Calculated properties

Y6ScAlN8 [C2/m] by RPBE (remark: doubtful: it includes the strain energy of another functional's geometry) → formation enthalpy -1.4 eV/atom
YInGaN3 [Imm2] by PET-OMAD-S (machine-learned potential) → formation enthalpy -0.6 eV/atom
TmMn2B2C [I4/mmm, no. 139] by SevenNet-l3i5 (machine-learned potential) (remark: doubtful: it relaxed to a cell whose proportions differ from the given one's by over 8%) → formation enthalpy -0.4 eV/atom
CdSiO3 [R-3c] by PBE → formation enthalpy -1.8 eV/atom; vs measured: CdSiO3 (monoclinic, P21/c): formation enthalpy = -1189 kJ/mol, or -2.465 eV/atom (298 K)
Gd-Y compound GdY [R-3m, no. 166] by PBE (remark: not the ground state) → formation enthalpy 0.0 eV/atom
Mg3Si2GeAs6 [P31m, no. 157] by LAK (remark: doubtful: it includes the strain energy of another functional's geometry) → formation enthalpy -0.2 eV/atom
Ga3B3N4Sb2 [P3m1, no. 156] by MACE-MPA-0 (machine-learned potential) (remark: doubtful: it includes the strain energy of another functional's geometry) → formation enthalpy 0.4 eV/atom
titanium tantalum carbide TiTa2C3 [P-3m1, no. 164] by r2SCAN → formation enthalpy -0.9 eV/atom
ZnF2 (zinc difluoride) [Fm-3m, no. 225] by r2SCAN → formation enthalpy -2.5 eV/atom; vs measured: ZnF2 (P42/mnm): formation enthalpy = -736.4 kJ/mol (298 K)
cesium gold bismuth iodide Cs2AuBiI6 [P4/mmm, no. 123] by r2SCAN → formation enthalpy -1.0 eV/atom
AsNbS4 [P-6m2, no. 187] by PBE+D3(BJ) → formation enthalpy -0.5 eV/atom
TaMoS2Te2 [P3m1, no. 156] by MACE-MPA-0 (machine-learned potential) (remark: doubtful: it includes the strain energy of another functional's geometry) → formation enthalpy -0.6 eV/atom
barium zirconium niobium oxide Ba2ZrNbO6 [P4/mmm, no. 123] by r2SCAN → formation enthalpy -3.3 eV/atom
cesium gold indium chloride Cs2AuInCl6 [P4/mmm, no. 123] by PET-OMAD-S (machine-learned potential) → formation enthalpy -1.3 eV/atom
molybdenum chromium silicide MoCr2Si6 [C222, no. 21] by PET-OMat-S (machine-learned potential) → formation enthalpy -0.4 eV/atom
W3NbS7Se [P3m1, no. 156] by LDA (remark: doubtful: it includes the strain energy of another functional's geometry) → formation enthalpy -1.0 eV/atom
ordered Si0.5Sn0.5 [P63mc, no. 186] by PBEsol → formation enthalpy 0.1 eV/atom
Zr6CAs5 [C2/m, no. 12] by SevenNet-l3i5 (machine-learned potential) → formation enthalpy -1.1 eV/atom
BaPbO3 (barium plumbate) [Imma, no. 74], started as C2/m by PBE → formation enthalpy -1.7 eV/atom
Y-Zn compound YZn2 [P63/mmc, no. 194] by r2SCAN → formation enthalpy -0.4 eV/atom; vs measured: YZn2 (Imma): formation enthalpy = -143.8 kJ/mol (powder, 298 K, zinc vapour pressure by dew point)
Mn-Co-Al-Sn compound MnCoAlSn [F-43m, no. 216] by PBE → formation enthalpy 0.2 eV/atom
Mg2HgZnSe4 [Cm] by PBE+D3 (remark: doubtful: it includes the strain energy of another functional's geometry) → formation enthalpy -0.8 eV/atom
CuSbS2 (copper antimony disulfide) [R-3m, no. 166] by PBE → formation enthalpy -0.1 eV/atom; vs measured: CuSbS2 (Pnma): formation enthalpy = -119 kJ/mol (298 K, EMF)
ordered CdSnS1.5Se0.5 [Pm, no. 6] by rev-vdW-DF2 (remark: doubtful: it includes the strain energy of another functional's geometry) → formation enthalpy -0.6 eV/atom